First-principles data

compound; space group; system; method; remark; result; experiment
FeRh₅; P4/mmm; -; MACE-MPA-0 (machine-learned potential); not the ground state; atomic volume 14 Å³/atom; -
GaSb (gallium antimonide); P2/m; -; mBEEF; -; atomic volume 23 Å³/atom; -
AlIn₃NAs₃; P3m1; -; DFT (r2SCAN); -; atomic volume 24 Å³/atom; -
AuAgPt₃; Cm; Cm order; DFT (PBEsol); -; atomic volume 16 Å³/atom; -
PbSnIn₂Au₈Sb₄; Cmmm; +3% shear strain between [100] and [010]; DFT (r2SCAN); -; "average nearest-neighbor distance 2.825 Å; shortest In–neighbor distance in the first coordination shell 2.779 Å; maximum first-shell bond length around indium 2.868 Å"; -
Ti₂ZrBa₃O₉; Pmm2; +2% biaxial strain in the (010) plane; DFT (PBEsol); -; "strain-induced change in total energy 7.821 meV per atom; half-trace of the in-plane stress tensor (compression negative) 4.705 GPa"; -
C₄H₁₂Br₄FeP; F4̄3m; -; LDA+U; -; maximum local spin moment 3.941 μB; -
SnInTi₄; P6̄m2; -; SevenNet-0 (machine-learned potential); -; bulk elastic modulus 116 GPa; -
AlBNP; C2/m; -; MGGAC; -; harmonic average of the effective mass of holes over crystal directions 0.779 m_e; -
Zr4S2Se5Te; P3m1; -; r²SCAN+D3(BJ); -; D(E) averaged from about 0.4 eV below to about 0.4 eV above E_F 0.203 states/eV per atom; -
AgCsF₃; I4/mcm; -; r²SCAN+rVV10; doubtful: it includes the strain energy of another functional's geometry; heat of formation -2.1 eV/atom; -
PtMo₃S₄Te₄; R3m; -; DFT (PBEsol); -; calculated band-gap energy 0.0 eV; -
PbSiO₃ (lead metasilicate); Amm2; -; DFT (r2SCAN); -; "crystallographic density D_x 7.382 g/cm3; average nearest-neighbor distance 1.808 Å; unit-cell parameter a 3.080 Å; lattice constant b 6.168 Å; unit cell dimension c 6.708 Å; ⟨d_NN⟩ (Si site, 6-fold coordination) 2.126 Å"; PbSiO3 (monoclinic, P2/c): density = 6.49 g/cm³ (293 K)
La₄Mg₄N₄SO₃; Cm; +1.5% biaxial strain in the (001) plane; hybrid DFT (HSE06); -; atomic volume 18 Å³/atom; -
Sn₂AuNi₂; P3m1; -; DFT (r2SCAN); -; atomic volume 17 Å³/atom; -
C₁₃H₁₁Br₂N₂Sb; Cm; at 2 GPa; PET-MAD-S 1.6 (machine-learned potential); -; atomic volume 11 Å³/atom; C13H11Br2N2Sb (Cm) at ambient pressure: volume = 12.23 Å³/atom (120 K, diffraction)
ZnAg₂Ba₂O₂Se₂; I4/mmm; -; DFT (PBEsol); -; atomic volume 19 Å³/atom; -
NbIr3; Pm-3m; -; PET-OMat-S (machine-learned potential); -; bulk elastic modulus 290 GPa; -
Pd₅Co; Cmmm; -; MEAM (force field); without LO-TO splitting; highest optical phonon frequency at Γ 246 cm-1; -
Fe5Si2Ge; I4/mmm; -; SevenNet-0 (machine-learned potential); -; heat of formation -0.3 eV/atom; -
Y3PdZn2; P4/mmm; -2.4% uniaxial strain along [001]; DFT (PBEsol); -; "D(E) averaged from about 0.2 eV below to about 0.2 eV above E_F 0.665 states/eV per atom; strain-induced change in total energy 2.984 meV per atom; uniaxial stress (+ tensile, − compressive) -1.674 GPa"; -
C₂₂H₂₄S₂; P1̄; at 1 GPa; rVV10; -; atomic volume 9 Å³/atom; C22H24S2 (P-1) at ambient pressure: volume = 9.79 Å³/atom (300 K, diffraction)
CdBaSbF; P4/nmm; -; DFT (r2SCAN); -; atomic volume 26 Å³/atom; volume = 25.53 Å³/atom (200 K, diffraction)
In₃PAsSb; Pm; -3.6% uniaxial strain along [100]; DFT (r2SCAN); -; "maximum first-shell bond length around antimony 2.810 Å; average lateral strain 1.043 %"; -